Computed values

Crystal & Symmetry & System & Method & Result & measured \\
\hline
PtNiGe & Pm & - & DFT (PBE) & d$_{min}$(Ge–first shell) 2.293 Å; largest Ge–ligand distance in the first coordination shell 2.891 Å & - \\
cubic BaTiO3 & Pm-3m & -1% biaxial strain in the (001) plane & PET-OMat-S (machine-learned potential) & cell volume per atom 13.0 A^3/atom & unstrained BaTiO3 (Pm-3m): volume 12.89 Å³/atom (diffraction) \\
SnGe$_2$N$_4$ & Pm & uniaxial [100] strain of -0.75% & DFT (PBE) & electron band mass 0.18 m_0 & - \\
Al$_4$P$_3$As & P-4m2 & biaxially strained by +0.75% in the (001) plane & DFT (PBE) & calculated E$_g$ 1.46 eV & - \\